Calculations on ZnAl2O4 spinel (Fd-3m) with HSE06 hybrid DFT yield a calculated lowest direct band-gap energy E_dir of 5.979 eV. Calculations on CsLiS (P-6m2) with HSE06 hybrid DFT yield a calculated lowest direct band-gap energy E_dir of 3.495 eV. Calculations on Sr₄SnPbO₈ (C2/m) (cell parameters taken from Sr₄TiSnO₈) with GGA-PBEsol yield a calculated lowest direct band-gap energy E_dir of 2.673 eV. Calculations on LuSb₂O₄Cl (P4/mmm) with GGA-PBEsol yield a calculated lowest direct band-gap energy E_dir of 1.295 eV. Calculations on NaLi3Sr2Se4 (Cm) with DD-RSH-CAM yield a calculated lowest direct band-gap energy E_dir of 4.682 eV. With HSEsol, we obtain for NaH (Fm-3m) a calculated lowest direct band-gap energy E_dir of 5.710 eV. Calculations on ordered In₀.₇₅Ga₀.₂₅Sb (Pmm2) with r2SCAN+D4 (remark: doubtful: the gap is so narrow that the bands may be crossed or inverted) yield a calculated lowest direct band-gap energy E_dir of 0.088 eV. Calculations on chalcopyrite LiInS₂ with HSE06 hybrid DFT yield a calculated lowest direct band-gap energy E_dir of 3.275 eV. In experiments on LiInS2 (Pna21), the band gap is 3.56 eV (295 K, optical transmittance). With HSE06 hybrid DFT, we obtain for CsN₃ (P4/mmm) a calculated lowest direct band-gap energy E_dir of 5.055 eV. With mBJ, we obtain for HfOSe (P4/nmm) a calculated lowest direct band-gap energy E_dir of 1.683 eV. Calculations on TiZrSnS₆ (Cm) ((001) biaxial strain, ε = +0.8%) with HSE06+D3(BJ) yield a calculated lowest direct band-gap energy E_dir of 1.394 eV, a strain energy Es of 0.899 meV/atom and an average in-plane stress (tensile positive) of 0.846 GPa. With r2SCAN meta-GGA, we obtain for ordered Ga₀.₄Al₀.₆N (R3m) (external pressure of 2 GPa) a calculated lowest direct band-gap energy E_dir of 3.456 eV. When Ga0.4Al0.6N (alloy, wurtzite, P63mc) is measured, the band gap is 4.72 eV (film, 295 K, optical transmission). With r2SCAN-L, we obtain for RbCdAlBr₆ (P312) a calculated lowest direct band-gap energy E_dir of 3.683 eV. Calculations on ordered Mg₀.₅Hg₀.₅SiSb₂ (I-4) with M05-2X yield a calculated lowest direct band-gap energy E_dir of 2.720 eV. With HSE06 hybrid DFT, we obtain for CdSe (R3m) a calculated lowest direct band-gap energy E_dir of 1.500 eV. In the lab, CdSe (P63mc) shows a band gap of 1.8 eV (0 K). With GGA-PBEsol, we obtain for BeZn₄SeTe₄ (R3m) a calculated lowest direct band-gap energy E_dir of 0.857 eV.